Computed values

crystal; symmetry; system; lab value; functional; result
TiTa3C4; Pm-3m; wavelength: 1240, thickness: 10; -; r2SCAN, from the optical spectrum; Drude plasma energy ħω_p 7.29 eV
(010) RbAlTi3O8 surface; Cm, monoclinic; -; -; r²SCAN; γ_surf 1.48 J/m^2
GaAlO3; Pna2_1, orthorhombic; -; GaAlO3 (alloy, R-3c): band gap = 6.45 eV (film, XPS energy-loss onset); HSE06; "computed min. direct gap 5.48 eV; density ρ 5.01 g/cc; energy relative to the most stable decomposition products 30 meV per atom"
Mg8ZnN6; P6_3/mcm, hexagonal; -; -; HSE06; "phonon thermal conductivity along a at 300 K from the BTE with HSE06 force constants 6.90 W/mK; HSE06 phonon thermal conductivity in the b direction at 300 K from Boltzmann transport theory 6.90 W/mK; phonon thermal conductivity along c at 300 K from Boltzmann transport calculations with the HSE06 hybrid functional 9.59 W/mK; mean free path above which phonons carry half of the heat at 300 K (Boltzmann transport, HSE06) 51.0 nm; direction-averaged LTC in the isotopically pure limit at 300 K (phonon BTE at the HSE06 level) 8.11 W/mK; relative contribution of four-phonon processes to the scattering of heat-carrying modes at 300 K, from the Boltzmann transport equation with HSE06 3.9 %"
ZnCN2; I-42d; -; -; r2SCAN+rVV10; formation energy -0.17 eV atom⁻¹
MnP-type NiSi; Pnma; -; NiSi (Pnma): Young's modulus = 132 GPa (average in polycrystalline thin film); r²SCAN; "shear modulus G 92 GPa; elastic modulus 236 GPa"
Y5Te8; C2/m, monoclinic; -; -; r2SCAN+rVV10; computed E_gap 0.00 eV
KRh2P2; I4/mmm; -; -; r²SCAN; formation energy -0.85 eV atom⁻¹
Pb3O2Se; Cmcm, orthorhombic; -; -; r2SCAN+rVV10; total magnetic moment per atom 0.00 μ_B/atom
Sc8ZrN6; R-3; -; -; r²SCAN; "resistivity × mean free path (ρλ) 21.1 10⁻¹⁶ Ω m²; resistivity × electron MFP, best axis 15.5 10⁻¹⁶ Ω m²; resistivity scaling figure of merit ρ0 × λ (worst axis) 79.9 10⁻¹⁶ Ω m²; transport spin polarisation Pt (negative for minority spin) 0.00 %"
Cu3AsSe4; I-42m; temperature: 300, grain: 20, mass of: As, mass: 27.0; -; Boltzmann equation in r2SCAN, with As's mass set to 27; "average frequency-normalised phonon broadening at 300 K from Boltzmann transport in r2SCAN with a modified mass for one element 2.94 %; off-diagonal share of the phonon thermal conductivity at 300 K from r2SCAN Boltzmann transport with one atomic species assigned a different mass 2.39 %; four-phonon contribution to the total scattering rate of heat-carrying phonons at 300 K with one element's mass modified (BTE, r2SCAN) 14.5 %; κ-weighted median phonon MFP at 300 K with mass substitution on one element (Boltzmann transport, r2SCAN meta-GGA) 109.3 nm"
Th3Ge2; P4/mbm, tetragonal; -; density = 10.48 g/cm³ (tetragonal); r2SCAN+rVV10; "density ρ 10.63 g/cc; energy relative to the most stable decomposition products -16 meV per atom; energy of cohesion 6.20 eV atom⁻¹; DOS at the Fermi level 0.81 per eV per atom"
Nb5CuSn3; P63/mcm; -; -; r2SCAN, Reuss's bound at 300 K; r2SCAN Reuss-averaged bulk modulus at 300 K 159.1 GPa
BaIn4Se7; Pc, monoclinic; temperature: 300; -; Boltzmann equation in r2SCAN+rVV10; "average lattice thermal conductivity at 300 K from the Boltzmann transport equation with r2SCAN 0.37 W/mK; lowest directional κL at 300 K (r2SCAN, phonon BTE) 0.29 W/mK; lattice thermal conductivity anisotropy ratio κ_max/κ_min at 300 K (BTE, r2SCAN) 1.86; r2SCAN BTE mode-averaged phonon linewidth normalized by frequency at 300 K 4.00 %; fraction of the phonon thermal conductivity carried by interband tunneling at 300 K (r2SCAN BTE) 37.58 %"
Y6GaSi2; P-62m, hexagonal; -; -; PBEsol; bulk modulus B0 64 GPa
wurtzite CdS; P63mc; carriers: electrons; -; HSE06; "minimum eigenvalue of the electron effective mass tensor at the HSE06 level 0.17 m0; maximum eigenvalue of the electron effective mass tensor at the HSE06 level 0.18 m0; m*_DOS,e (HSE06) 0.17 m0; assured electron density-of-states effective mass (HSE06) 0.17 m0; HSE06 conduction-band complexity factor 1; assured electron complexity factor (HSE06) 1"
Mn2VO5; C2/c, monoclinic; -; -; r²SCAN; volume per atom 12.2 Å3/atom
Mg2CdTe3; Imm2, orthorhombic; temperature: 300; -; r2SCAN+rVV10; κph ∥ c (300 K, BTE, r2SCAN) 5.03 W/mK
PmHg2Te; Cmcm, orthorhombic; -; -; r2SCAN+rVV10; "density ρ 10.38 g/cc; energy relative to the most stable decomposition products -16 meV per atom; DOS at the Fermi level 0.49 per eV per atom"
natrotantite (Na2Ta4O11); -; -; -; r2SCANh; formation energy -3.01 eV atom⁻¹
Re7B3; P6_3mc, hexagonal; -; -; r²SCAN; volume per atom 11.9 Å3/atom
La3GdO; Pm-3m; -; -; r²SCAN; "shear modulus G 27 GPa; elastic modulus 68 GPa"
YInSe3; Pnma, orthorhombic; -; -; HSE06; computed E_gap 1.20 eV
Ag6Pb3ZnFe2S12; I-4, tetragonal; -; -; r2SCAN, harmonic; "softest optical mode frequency at the Γ point (r2SCAN, negative for an unstable mode) 24 cm^-1; maximum Γ-point phonon frequency ω_max (r²SCAN, no non-analytic term correction) 321 cm^-1; softest cell-doubling zone-boundary phonon in r2SCAN (imaginary frequencies given as negative) 14 cm^-1; largest-magnitude imaginary frequency in the r2SCAN phonon spectrum (shown as negative, 0 if none) 0 cm^-1; highest phonon frequency calculated with r2SCAN 329 cm^-1; average phonon frequency ⟨ω⟩ calculated with r2SCAN 158 cm^-1"